DFT results

[r²SCAN+rVV10] Ba2Ca2Sb2O (I4/mmm): calculated Eg^dir = 0.69 eV
[DFT-HSE06] YAlB2O6 (R-3): calculated Eg^dir = 7.48 eV
[DFT-HSE06] SnZrO4 (P2/c): calculated Eg^dir = 5.47 eV, calculated Eg (with SOC) = 5.30 eV, density ρ = 6.25 g/cm^3, energy relative to competing phases = 37 meV/atom
[DFT-HSE06] HgK2GeTe4 (I-42m): calculated Eg^dir = 1.19 eV
[r²SCAN+U] V3Ni2AgCa2O12 (I4_1/acd): calculated Eg^dir = 2.33 eV
[DFT-HSE06] BeGe4O9 (P6_3): calculated Eg^dir = 3.97 eV, calculated Eg (with SOC) = 3.97 eV, density ρ = 6.08 g/cm^3, energy relative to competing phases = 147 meV/atom
[DFT-HSE06] AlSi2ON3 (P21/m): calculated Eg^dir = 5.22 eV [experimental value: AlSi2ON3 (beta-sialon, P63/m): band gap = 6.2 eV (ceramic)]
[DFT-HSE06] NOF3 (Pa-3): calculated Eg^dir = 7.63 eV
[DFT-HSE06] Li4TeO5 (I4/m): calculated Eg^dir = 4.91 eV
[DFT-HSE06] BiBr3 (R-3c): calculated Eg^dir = 2.50 eV
[DFT-HSE06] Pt3Mg2O8 (P6_3mc): calculated Eg^dir = 2.99 eV, calculated Eg (with SOC) = 3.05 eV, density ρ = 8.60 g/cm^3, energy relative to competing phases = 16 meV/atom
[HSE06+D3] GaSeCl (Pmn21): calculated Eg^dir = 3.91 eV, calculated Eg (with SOC) = 3.80 eV, density ρ = 4.05 g/cm^3, energy relative to competing phases = -30 meV/atom [experimental value: GaSeCl (phase not stated): density = 3.54 g/cm³]